Computed values

At the r²SCAN level, Mg2SnGeAsP3 [P1] shows a mean distance from As to its 4 nearest neighbours of 2.562 Å.

At the PET-OMAD-S (machine-learned potential) level, GaInTe [P3m1] (uniaxial [0001] strain of +2%, laterally clamped) (remark: without LO-TO splitting) shows a top optical phonon of 132 cm-1.

At the HSE06 level, In3GaAsP3 [R3m] shows a calculated band gap of 0.88 eV.

At the PBEsol level, AlB2GaN4 [Amm2] ((001) in-plane biaxial strain of -2.25%, no out-of-plane cell relaxation) shows a lowest optical phonon at the zone centre (negative if imaginary) of 193.1 cm⁻¹.

At the HSE06 level, La2AgIn3 [Cm] shows a density of states within about 0.2 eV of the Fermi level of 0.562 states/eV per atom.

According to HSE06, ScGaN2 [P2/m] (-2.4% biaxial strain in the (100) plane) (remark: without LO-TO splitting) has a top optical phonon of 749 cm-1.

According to PBEsol, hexagonal MoP ([0001]–[11-20] shear strain: +4.5%) (remark: without LO-TO splitting) has a top optical phonon of 451 cm-1. Experiment gives unstrained MoP (P-6m2) a highest zone-centre phonon of 409 cm⁻¹ (single crystal, Raman at room temperature).

At the HSE06+BSE level, HfO2 [P42/nmc] (-1.5% biaxial strain in the (110) plane) shows a refractive index at 589 nm with excitons of 2.265. Experimentally, unstrained HfO2 (phase not stated) has a refractive index of 2.08 (at 480 nm).

At the r²SCAN level, Al3Ga2Sb5 [I-4m2] shows a lowest optical phonon at the zone centre (negative if imaginary) of 48.28 cm⁻¹, a mean lattice thermal conductivity at 300 K of 36.82 W/(m K), a lattice thermal conductivity across the c axis at 300 K of 41.47 W/(m K) and a mean lattice thermal conductivity at 300 K with a single isotope of each element of 37.57 W/(m K).

According to HISS+SOC, Hg4PbS3Se2 [C2/m] (at the lattice parameters of PbCd4S3Se2) has a calculated band gap of 0.00 eV.

At the r²SCAN+SOC level, Ir2Si [Fm-3m] shows a calculated band gap of 0.00 eV.

At the HISS+SOC level, MgP2O6 [C2/m] (on the lattice of MgAs2O6) shows a calculated band gap of 7.75 eV.